DFT results

- rhombohedral BiNbCl (space group No. 160): LDA volume 23 Å³ per atom
- hexagonal Al6SiGe (space group No. 187), +1.5% strain applied along the [1-100] axis: PET-OMAD-S (machine-learned potential) volume 16 Å³ per atom
- trigonal AlIn2N3 (space group No. 156): MACE-MPA-0 (machine-learned potential) volume 14 Å³ per atom
- AuNi3 (space group R-3m): PBEsol volume 12 Å³ per atom
- RhSi (space group Pnma): PBE volume 14 Å³ per atom; vs measured: RhSi (P21/c): volume 13.04 Å³/atom (diffraction)
- Ge3SSeTe (space group Cm), +1.6% uniaxial strain along [001]: PET-OMAD-S (machine-learned potential) volume 23 Å³ per atom
- orthorhombic Al2Ce2GeSi (space group No. 44), -2% strain applied along the [001] axis: MACE-MPA-0 (machine-learned potential) volume 22 Å³ per atom
- tetragonal SnCu2ZnO4 (space group No. 99), at 3 GPa: rev-vdW-DF2 volume 13 Å³ per atom
- tetragonal NbTaCs2O6 (space group No. 123): MACE-MPA-0 (machine-learned potential) volume 14 Å³ per atom
- rhombohedral In2MgAs2 (space group No. 166): PET-MAD-S 1.6 (machine-learned potential) volume 25 Å³ per atom
- tetragonal PbYPO (space group No. 123): PBE volume 21 Å³ per atom
- trigonal ZnHgSeTe (space group No. 156), ε_biax = +1.5% in the (11-20) plane: rev-vdW-DF2 volume 31 Å³ per atom
- simple cubic As: PBE+D3(BJ) volume 19 Å³ per atom; vs measured: As (R-3m): volume 21.33 Å³/atom (78 K, diffraction)
- orthorhombic MnLiO2 (space group No. 70): SevenNet-0 (machine-learned potential) volume 10 Å³ per atom; vs measured: MnLiO2 (Pmmn): volume 9.24 Å³/atom (diffraction)
- tetragonal In2Pd8Se (space group No. 123): LDA volume 16 Å³ per atom
- trigonal Ti4HfSe10 (space group No. 164), ε_biax = -1.2% in the (0001) plane: PBE+D3(BJ) volume 21 Å³ per atom
- WC-type NbN: PET-MAD-S 1.6 (machine-learned potential) volume 11 Å³ per atom; vs measured: volume 10.44 Å³/atom (diffraction)
- monoclinic Sc2YN3 (space group No. 11): PBE volume 13 Å³ per atom
- WMoS2Se2 (space group P3m1): SevenNet-l3i5+D3(BJ) (machine-learned potential) volume 19 Å³ per atom
- trigonal MoSSe (space group No. 164), ε_biax = -1.5% in the (0001) plane: PBE+D3(BJ) volume 18 Å³ per atom
- Ta2S5 (space group Pmmn): PBE (remark: doubtful: it relaxed to a cell whose proportions differ from the given one's by over 8%) volume 30 Å³ per atom
- NbNi9Ga2 (space group P4/mmm), -1% biaxial strain in the (001) plane: PBEsol volume 11 Å³ per atom
- tetragonal Cu4CsSe3 (space group No. 123): PET-OMAD-S (machine-learned potential) volume 20 Å³ per atom
- monoclinic InScO3 (space group No. 8): PBEsol volume 13 Å³ per atom